Simulation summary

## In₄S₅Se (C2, monoclinic)
DFT (LDA) results
remark: doubtful: the gap is so narrow that the bands may be inverted
harmonic mean of the directional hole effective masses: 0.644 m0

## EuSi3 (P4/mmm)
DFT (PBEsol) results
density: 5.703 g/cc
average distance from each atom to its closest neighbor: 2.895 Å
a: 4.094 Å
c-axis length: 4.103 Å
mean distance d_avg of the 12 nearest atoms from the Si site: 2.897 Å

## GaAuTe₂ (P4/mmm, tetragonal), 50% unlike-species pairs, P4/mmm ordering
DFT (PBE) results
calculated band-gap energy: 0.00 eV

## TiSnPb₂O₆ (Pmm2, orthorhombic)
DFT (PBE) results
harmonic mean of the directional hole effective masses: 0.572 m0

## NaPb3 (Pm-3m)
AM05 results
K_0: 33 GPa

## ErP (Fm-3m)
DFT (PBEsol) results
average volume per atom: 21.3 Å³ per atom

## CdNa (Pmmn, orthorhombic), +2.4% axial strain in the [100] direction
DFT (PBEsol) results
a: 3.213 Å
lattice parameter b: 5.150 Å
c-axis length: 5.906 Å
density: 4.600 g/cc
average distance from each atom to its closest neighbor: 3.149 Å
minimum first-shell distance around Na: 3.149 Å

## V₂SmBa₂O₇ (I4/mmm, tetragonal)
PBE+U results
average volume per atom: 13.9 Å³ per atom

## In₂BAlN₄ (I4̄, tetragonal), (001) plane strained biaxially by +1%
DFT (PBEsol) results
total energy per atom referenced to zero strain: 1.576 meV/atom
mean in-plane stress σ_∥ (positive = tensile): 2.335 GPa

## trivanadium tetrasulfide (V₃S₄) (P6₃/m, hexagonal), -0.8% axial strain in the [112̄0] direction
DFT (PBE) results
average volume per atom: 16.5 Å³ per atom
measured: unstrained V3S4 (P63/m): volume = 16.91 Å³/atom (170 K, diffraction)

## cadmium(II) sulfide (CdS) (P6₃mc, hexagonal)
PBE+D3 results
calculated lowest direct bandgap: 1.133 eV
measured: CdS (sphalerite, F-43m): band gap = 2.42 eV (298 K)

## WTa₃O₈ (P2/m, monoclinic)
SevenNet-l3i5 (machine-learned potential) results
remark: doubtful: it relaxed to a cell whose proportions differ from the given one's by over 8%
average volume per atom: 12.2 Å³ per atom

## sperrylite (platinum diarsenide)
DFT (PBE) results
lowest zone-center optical phonon frequency (negative if imaginary): 97.53 cm^-1

## chromium disilicide (CrSi₂) (I4/mmm, tetragonal)
DFT (PBEsol) results
remark: doubtful: it includes the strain energy of another functional's geometry
formation energy per atom: -0.47 eV per atom
measured: CrSi2 (P6222): formation enthalpy = -23.1 kcal/mol, or -0.334 eV/atom (298 K)

## AlGa₂B₃N₆ (R3, rhombohedral), at 1.5 gigapascals
r2SCAN+rVV10 results
calculated band-gap energy: 2.33 eV

## Sr3V2O8 (R-3m), +1.2% uniaxial strain along [0001]
hybrid DFT (HSE06) results
calculated band-gap energy: 5.22 eV
measured: unstrained Sr3V2O8 (R-3m): band gap = 3.45 eV (powder, 295 K, UV-visible diffuse reflectance)